Compound & Symmetry & Case & Theory & V/N [Å³/atom] & observed \\
\hline
BiIn₂GaO₆ & R3, #146 & - & MACE-MPA-0 (machine-learned potential) & 13.0 & - \\
ordered In₀.₅Al₀.₅P & P-4m2, #115 & (001) plane strained biaxially by +0.8% & PBE & 23.6 & - \\
TlGa₂AlP₄ & Cm, #8 & under 1.5 GPa & PET-OMat-S (machine-learned potential) & 22.0 & - \\
fcc Cu & - & - & r2SCAN & 11.4 & volume 11.81 Å³/atom (diffraction) \\
NbIrCoNi & Pmmm, #47 & - & SevenNet-l3i5 (machine-learned potential) & 13.4 & - \\
ordered IrGe₀.₅Si₀.₅ & P2₁/m, #11 & - & PET-OMat-S (machine-learned potential) & 15.3 & - \\
Ni4PdCuSn2 & R-3m & - & PW91 & 14.0 & - \\
Ge₂Pb₅C₅ & P3m1, #156 & under 1 GPa & r2SCAN & 19.0 & - \\
hexagonal close-packed Rh & - & under 3 GPa & PBEsol & 13.4 & Rh (Fm-3m) at ambient pressure: volume 13.75 Å³/atom (diffraction) \\
ordered InP₀.₂₅As₀.₇₅ & P3m1, #156 & - & PBE & 28.7 & - \\
Bi₃TeSe₂ & P-3m1, #164 & (0001) plane strained biaxially by +3% & GFN1-xTB (tight binding) & 28.5 & - \\
BiMn₂ScO₆ & R3, #146 & (0001) plane strained biaxially by -0.8% & PBE & 11.8 & - \\
Hf₃NbO₈ & Cmmm, #65 & - & r2SCAN & 10.6 & - \\
GaPO₄ & I-4, #82 & - & r2SCAN & 14.9 & GaPO4 (P3121): volume 12.60 Å³/atom (173 K, diffraction) \\
ZrNb2MoN4 & Cm & +2% biaxial strain in the (100) plane & PET-OMat-S (machine-learned potential) & 11.5 & - \\
TiO₂ & Fd-3m, #227 & - & r2SCAN+D3(BJ)-ATM & 24.1 & TiO2 (P42/mnm): volume 10.41 Å³/atom (diffraction) \\
Co₃ZnF₈ & P2/m, #10 & - & PET-OMat-S (machine-learned potential) & 12.1 & - \\
Ba2ZrTiO6 & Fm-3m & - & PBEsol & 13.5 & - \\
W₂Mo₂Se₃Te₅ & Pm, #6 & - & r2SCAN+rVV10 & 24.3 & - \\
Pb4Zr2Sb2O13 & Imm2 & - & r2SCAN & 14.6 & - \\
GeSb2S2Te2 & Cm & at 1.5 GPa & PET-OMat-S (machine-learned potential) & 28.5 & - \\
Au₃Cu₃Sn₂ & Amm2, #38 & - & PBEsol & 16.5 & - \\
w-BN & P6₃mc, #186 & -3% axial strain in the [0001] direction & LDA & 5.6 & unstrained BN (F-43m): volume 5.91 Å³/atom (diffraction) \\
InAl₃B₂N₆ & Cm, #8 & - & rev-vdW-DF2 & 11.8 & - \\